formula & space group & case & method & remark & result & experiment \\
\hline
Pb$_2$SnTiO$_6$ & P4/mmm & - & PBEsol & - & E$_{form}$ -1.92 eV per atom & - \\
InAl3O6 & Cm & +0.8% biaxial strain in the (010) plane & LDA & - & theoretical bandgap 3.04 eV & - \\
Nb$_2$C & P-3m1 & -1% biaxial strain in the (0001) plane & r2SCAN & - & density of states N(E) averaged over approximately E$_F$ ± 0.2 eV 0.319 states/eV per atom; elastic strain energy 4.585 meV/atom; mean in-plane normal stress in the tension-positive convention -5.260 GPa & - \\
In$_3$AlO$_6$ & R3 & - & r2SCAN & doubtful: it includes the strain energy of another functional's geometry & E$_{form}$ -2.18 eV per atom & - \\
PbHgS2 & P3m1 & - & PET-OMat-S (machine-learned potential) & without LO-TO splitting & maximum zone-center phonon frequency (no LO-TO splitting) 242 cm⁻¹ & - \\
Al & Im-3m & - & PBE & - & density of states N(E) averaged over approximately E$_F$ ± 0.2 eV 0.432 states/eV per atom; E − E$_{hcp}$ 64.49 meV/atom & - \\
β-FeB & Pnma & -1% biaxial strain in the (001) plane & MACE-MPA-0 (machine-learned potential) & - & elastic strain energy 2.415 meV/atom; mean in-plane normal stress in the tension-positive convention -5.069 GPa & - \\
TaNb$_3$V$_2$C$_6$ & C2/m & - & PBEsol & - & density of states N(E) averaged over approximately E$_F$ ± 0.4 eV 0.424 states/eV per atom & - \\
SnAsSe & - & sheet & revPBE & - & conduction band minimum below the vacuum level 3.95 eV & - \\
Ag$_8$S & Immm & started as Imm2 & GFN1-xTB (tight binding) & - & relative energy vs. the Immm polymorph 0.000 meV/atom & - \\
In2ScAlN4 & Pm & - & PBEsol & - & lowest optical phonon frequency at Γ (imaginary shown as negative) 89.94 cm⁻¹ & - \\
YScGa$_2$N$_4$ & P2/m & - & PBE & doubtful & conduction-band effective mass 0.46 m₀ & - \\
Pb$_2$Hg$_3$S$_4$Se & Imm2 & - & PET-OMat-S (machine-learned potential) & without LO-TO splitting & maximum zone-center phonon frequency (no LO-TO splitting) 235 cm⁻¹ & - \\
fluorite-type CoSi$_2$ & - & - & LDA & - & atomic volume 12.3 Å³/atom & volume 12.87 Å³/atom (diffraction) \\
ErCo12B6 & R-3m & - & PBE & - & lattice parameter along the a axis 9.370 Å; lattice constant c 7.385 Å & a = 9.438, c = 7.431 Å (SrNi12B6 type, 298 K) \\
sodium gadolinium titanium oxide NaGdTi₂O₆ & Pmn2₁ & - & PBE+U & - & net magnetic moment μ 0.70 μB per atom & - \\